Computed values

YAcO₂Te (space group Cmcm)
functional: HSE06
mean atomic volume: 22 Å3/atom

MgIn₂SnP₄ (space group P4̄2m)
functional: r²SCAN+rVV10
mean atomic volume: 25 Å3/atom

AcRuH₃ (space group Pm3̄m)
functional: GGA-PBEsol
mean atomic volume: 11 Å3/atom

ScAsS (space group P4/nmm)
functional: GGA-PBEsol
mean atomic volume: 18 Å3/atom

Ba₂Zn₃Se (space group R3̄m)
functional: GGA-PBE
mean atomic volume: 32 Å3/atom

BaFe₂Al₆Si₃ (space group P6/mmm)
functional: r²SCAN
mean atomic volume: 17 Å3/atom

SrYS₂ (space group Fd3̄m)
functional: r²SCAN
mean atomic volume: 24 Å3/atom

Sr₂SnSe₃ (space group Pnma)
functional: r²SCAN+rVV10
mean atomic volume: 30 Å3/atom

Li3YBi2Se2S4 (space group C2/m)
functional: r²SCAN+D4
mean atomic volume: 22 Å3/atom

bismuth platinate (space group Fd3̄m)
functional: GGA-PBEsol
mean atomic volume: 13 Å3/atom
experimental value: volume = 12.68 Å³/atom (diffraction)

LuCo₃B₂ (space group P6/mmm)
functional: r²SCAN
mean atomic volume: 10 Å3/atom
experimental value: volume = 10.77 Å³/atom (diffraction)

Ca3Cu2Al2As4 (space group R-3m)
functional: r²SCAN+rVV10
mean atomic volume: 21 Å3/atom

AgAuBr₂ (space group Ibam)
functional: vdW-DF-cx
mean atomic volume: 26 Å3/atom

NbS₂Cl₂ (space group C2/m)
functional: r²SCAN+D3
mean atomic volume: 22 Å3/atom
experimental value: volume = 21.90 Å³/atom (diffraction)

nevskite (BiSe) (space group P-3m1)
functional: r²SCAN
mean atomic volume: 31 Å3/atom
experimental value: BiSe (Fm-3m): volume = 26.87 Å³/atom (diffraction)

ordered Na₀.₅Li₂.₅As (space group P4/nmm)
functional: r²SCAN
mean atomic volume: 15 Å3/atom

scandium oxychloride (space group Pmmn)
functional: rev-vdW-DF2
mean atomic volume: 19 Å3/atom

Na2TiO3 (space group C2/c)
functional: r²SCAN
mean atomic volume: 13 Å3/atom

tungsten monoxide (space group Pm3̄m)
functional: r²SCAN
mean atomic volume: 12 Å3/atom

zinc dichloride (space group R3)
functional: r²SCAN+rVV10
mean atomic volume: 28 Å3/atom
experimental value: ZnCl2 (P21/c): volume = 25.33 Å³/atom (diffraction)

CsIn3Ga2Te8 (space group C2/m)
functional: r²SCAN+rVV10
mean atomic volume: 34 Å3/atom

HfTa₂H₄ (space group I4₁/a)
functional: r²SCAN+rVV10
mean atomic volume: 10 Å3/atom

TcRuAl₂ (space group P4/mmm)
functional: GGA-PBEsol
mean atomic volume: 14 Å3/atom

Rb₂TeI₂Cl₄ (space group P1̄)
functional: r²SCAN+rVV10
mean atomic volume: 34 Å3/atom

ThZnSi (space group P-6m2)
functional: GGA-PBEsol
mean atomic volume: 20 Å3/atom

WSi2N4 (space group R3m)
functional: r²SCAN
mean atomic volume: 11 Å3/atom

In2Mo6Se7 (space group R3)
functional: r²SCAN
mean atomic volume: 21 Å3/atom

potassium sodium hexafluorosilicate (space group F4̄3m)
functional: r²SCAN+rVV10
mean atomic volume: 14 Å3/atom
experimental value: KNaSiF6 (Pnma): volume = 13.94 Å³/atom (diffraction)

Li₇Si₂ (space group P6̄m2)
functional: r²SCAN
mean atomic volume: 15 Å3/atom

Ca2MgAl3 (space group P63/mmc)
functional: r²SCAN
mean atomic volume: 23 Å3/atom

PdGeSe (space group P21/c)
functional: r²SCAN+rVV10
mean atomic volume: 19 Å3/atom

ScCo2Ge2 (space group I4/mmm)
functional: GGA-PBEsol
mean atomic volume: 14 Å3/atom